Simulation summary

r2SCAN+rVV10 run on Rb3LaHo2Se6 (C2/m) finished: volume = 31 Å³/atom
r2SCAN+rVV10 run on Cl6 Cs2 Li1 Sb1 (Fm-3m) finished: computed smallest direct gap = 3.62 eV, computed band gap with SOC = 3.01 eV
r2SCAN+rVV10 run on C34H26 (P-1) finished: volume = 10 Å³/atom; vs measured: volume 10.47 Å³/atom (293 K, diffraction)
r²SCAN run on Co1 Ru2 V1 (P4/mmm) finished: volume = 13 Å³/atom
r2SCAN+U run on F6 K3 V1 (C2/m) finished: slope of E_g versus pressure = -7.5 meV/GPa, computed change in band gap per unit volumetric strain = 0.30 eV, computed rate of change of the minimum vertical gap with the natural logarithm of volume = 0.30 eV, volume scaling exponent of the magnetic moment = 0.02, incompressibility K = 39.9 GPa
r²SCAN run on La2RuIrIn4 (Amm2) finished: mean La Bader volume = 22.9 Å^3, mean Ru Bader volume = 22.9 Å^3, mean Ir Bader volume = 25.8 Å^3, mean In Bader volume = 23.0 Å^3
r2SCAN+rVV10 shifted to the HSE06 gap run on Bi2 Cs1 K1 Pt1 (Pmma) finished: refractive index along the a axis at 589 nm = 3.19, RI at 589 nm (along b) = 2.48, n_c(589 nm) = 2.55
r2SCAN+rVV10 run on P2 Pb1 Rb4 Se8 (Ibam) finished: E_f = -0.9 eV atom⁻¹